First-principles data

wurtzite CuCl (P63mc), +0.8% uniaxial strain along [1-100] / r²SCANh / calculated E$_g$ (direct): 1.861 eV; vs measured: unstrained CuCl (F-43m): band gap = 3.4 eV
Co$_6$Ni$_5$Rh (P3m1) / optB88-vdW / net spin moment: 1.13 μB per atom
PtSnTe$_4$ (P2/m), -2.4% uniaxial strain along [010] / PBEsol / atomic volume: 26.8 Å³/atom
AlCuO$_2$ (I$\bar{4}$2d), +0.8% biaxial strain in the (001) plane / PBEsol / atomic volume: 10.9 Å³/atom; vs measured: unstrained AlCuO2 (R-3m): volume = 10.04 Å³/atom (diffraction)
B$_4$CrRe$_{11}$ (Amm2) / PBE / largest atomic spin magnetic moment: 0.000 μB
GaInO$_4$Zn (R3m), +0.75% biaxial strain in the (0001) plane / HSE03 / calculated E$_g$ (direct): 2.549 eV; vs measured: unstrained GaInO4Zn (R-3m): band gap = 3.5 eV (single crystal)
NbSi$_6$V$_2$ (C2/m) / LDA (remark: doubtful: it includes the strain energy of another functional's geometry) / E$_f$: -0.48 eV per atom
Al$_2$S$_3$ (R$\bar{3}$c), -1.5% biaxial strain in the (0001) plane / PET-MAD-S 1.6 (machine-learned potential) / atomic volume: 16.9 Å³/atom
CuO$_4$Sn$_3$ (P4mm) / rev-vdW-DF2 / density of states within about 0.2 eV of the Fermi energy: 0.215 states/eV per atom
AlO$_6$Pb$_2$Ta (P4/mmm) / PBE / atomic volume: 12.6 Å³/atom
GeSi$_2$ (I$\bar{4}$m2) / PBE / elastic modulus C$_{33}$: 138.2 GPa / elastic modulus C$_{44}$: 70.24 GPa / Voigt-Reuss-Hill Poisson ratio ν$_{VRH}$: 0.202 / empirical Vickers hardness estimate: 8.870 GPa / polycrystalline P-wave velocity: 6.884 km s⁻¹ / shear sound speed (polycrystalline): 4.208 km s⁻¹
S$_3$SeSn$_2$ (Pm), +1% biaxial strain in the (100) plane / PBE+D3(BJ) / lattice parameter a: 5.795 Å / unit-cell parameter b: 3.746 Å / c: 6.479 Å / mass per unit volume: 4.870 g/cm^3 / ⟨d$_{NN}$⟩: 2.614 Å / minimum first-shell coordination distance d$_{min}$ of Se: 2.701 Å